| compound | space group | experimental value | functional | result |
|---|---|---|---|---|
| Sr2ZnGe2O7 | P-421m | band gap 4.31 eV (powder, 295 K, diffuse reflectance) | HSE06 hybrid DFT | calculated least direct gap 5.03 eV |
| CuZn2InS4 | I-4 | - | HSE06 hybrid DFT | energy of formation -0.80 eV per atom |
| ZrTaAs | I4/mmm | - | r2SCAN meta-GGA | density 10.44 g/cm³; cohesive energy 6.37 eV/atom; states at Fermi level 0.448 per eV per atom |
| MgHfO3 (magnesium hafnate) | R-3 | - | r2SCAN meta-GGA | mean surface energy of the equilibrium shape 1.33 J/m²; share of the equilibrium shape on its main form of face 32 %; flatness of the equilibrium shape 1.54; elongation of the equilibrium shape 1; sphericity of the equilibrium shape 0.92; formation energy of a 5 nm particle -3.290 eV per atom |